Calculated properties

Compound; Space group; Case; Method; Remark; Result; experiment
orthorhombic cobalt nickel silicide (CoNiSi2); Pmn21; on the lattice of PtNiSi2; r²SCAN; -; density of states within about 0.2 eV of the Fermi level 0.341 states/eV per atom; -
monoclinic lanthanum copper sulfide (LaCuS2); P21/c; -2% uniaxial strain along [010]; GGA-PBE; -; "hole mass (harmonic mean over directions) 0.517 m_e; energy relative to the unstrained cell 2.691 meV/atom; uniaxial stress, positive in tension -2.083 GPa"; -
rhombohedral ordered In0.5Ga0.5AlO3; R3; -; GW (G0W0@PBE); -; calculated band gap 5.20 eV; -
tetragonal WSi2; I4/mmm; -; GGA-PBE; -; lowest optical phonon at the zone centre (negative if imaginary) 252.2 cm⁻¹; -
monoclinic VFeP2S6; C2; -; rVV10; -; energy of formation -0.50 eV per atom; -
AgTe2Se; I4/mmm; -1.5% uniaxial strain along [001]; r²SCAN; -; volume 25.7 Å³ per atom; -
monoclinic ordered MgSnS1.5Se0.5; Pm; -; MACE-MPA-0 (machine-learned potential); -; lowest optical phonon at the zone centre (negative if imaginary) 43.90 cm⁻¹; -
Bi2CoFeO6; R3; -; RPBE; -; net moment 0.50 μB per atom; -
hexagonal diamond elemental silicon; P63/mmc; +1.2% uniaxial strain along [1-100]; modified Tersoff (force field); -; volume 20.2 Å³ per atom; unstrained Si (Fd-3m): volume = 20.02 Å³/atom (298 K, diffraction)
monoclinic ordered Mg0.25Cd0.5Zn0.25Se; Cm; -; optB88-vdW; doubtful: it includes the strain energy of another functional's geometry; energy of formation -0.80 eV per atom; -
orthorhombic calcium osmium oxide (Ca2OsO4); Cmce; -; r²SCAN; -; "density of states within about 0.4 eV of the Fermi level 0.251 states/eV per atom; spin polarisation near the Fermi level -47.73 %; largest spin moment on one atom 1.501 μB"; -
PbSnO2; P4/nmm; -; LDA; -; hole mass (harmonic mean over directions) 1.748 m_e; -
C49-titanium disilicide; -; -2% uniaxial strain along [010]; GGA-PBEsol; -; density of states within about 0.2 eV of the Fermi level 0.273 states/eV per atom; -
tetragonal ordered Ge0.75Sn0.25; P-4m2; -; r²SCAN; -; volume 25.8 Å³ per atom; -
monoclinic Ga6SbPTe4; C2/m; -; PBE+D3(BJ); doubtful: it includes the strain energy of another functional's geometry; energy of formation -0.16 eV per atom; -
orthorhombic Fe-Co-Pd-Au compound FeCoPdAu; Pmmm; -; GGA-PBE; -; net moment 1.28 μB per atom; -
cubic vanadium antimonide (V3Sb); Pm-3n; on the lattice of Ti3Sb; GGA-PBE; doubtful; density of states within about 0.2 eV of the Fermi level 0.798 states/eV per atom; -
zinc-blende GaN; F-43m; -; PBE+D3(BJ); -; "density 6.029 g/cm³; mean distance to the nearest neighbour 1.957 Å; lattice constant a 4.518 Å; shortest distance from Ga to another atom 1.957 Å"; density = 6.095 g/cm³ (zincblende), a = 4.52 Å (β)
rhombohedral tin lead silicide (Sn2Pb3Si3); R3m; -; GGA-PBEsol; -; density of states within about 0.2 eV of the Fermi level 0.422 states/eV per atom; -
tetragonal CoNi2GeAl2; P4mm; -; WC; -; "density of states within about 0.2 eV of the Fermi level 0.493 states/eV per atom; spin polarisation near the Fermi level -5.26 %; largest spin moment on one atom 0.605 μB"; -
rock-salt potassium fluoride; -; at 10 GPa; rSCAN; -; mean electron mass 0.52 electron masses; -
trigonal ordered Ge0.25Si0.75C; P3m1; +1.5% uniaxial strain along [0001], other dimensions held; PET-OMat-S+D3(BJ) (machine-learned potential); -; "energy relative to the unstrained cell 3.666 meV/atom; uniaxial stress, positive in tension 7.374 GPa"; -
γ-bismuth pyrostannate; -; -2% uniaxial strain along [001]; MACE-MPA-0 (machine-learned potential); -; "energy relative to the unstrained cell 3.557 meV/atom; uniaxial stress, positive in tension -4.072 GPa"; -
B2 FeRh; Pm-3m; -; WC; -; energy of formation 0.02 eV per atom; -
hexagonal Eu-Co-Pd-Al compound EuCoPdAl9; P-6m2; -; SevenNet-l3i5 (machine-learned potential); -; lowest optical phonon at the zone centre (negative if imaginary) 29.91 cm⁻¹; -
rhombohedral HfWCSi; R3m; -; revTPSS; -; energy of formation -0.40 eV per atom; -
monoclinic ordered Ga0.25Al0.75As0.25Sb0.75; Cm; -; HSE06@PBE; -; calculated band gap 1.05 eV; -
tetragonal WSiO4; I-4m2; -; GGA-PBE; -; bulk modulus 68 GPa; -
orthorhombic magnesium zinc oxide (MgZn2O3); Imm2; -; HSE06@PBE; -; calculated smallest direct gap 3.257 eV; MgZn2O3 (alloy, P63mc): band gap = 3.99 eV (film, optical transmission)
monoclinic yttrium indium nitride (YInN2); Cm; +3.6% biaxial strain in the (010) plane; GGA-PBEsol; -; calculated band gap 0.75 eV; -
hexagonal Au-Ag compound Au2Ag; P63/mmc; on the lattice of Au2Cu; LDA; -; density of states within about 0.2 eV of the Fermi level 0.256 states/eV per atom; -
Ruddlesden-Popper barium orthoplumbate; I4/mmm; -; PET-OMat-S (machine-learned potential); without LO-TO splitting; top optical phonon 519 cm⁻¹; -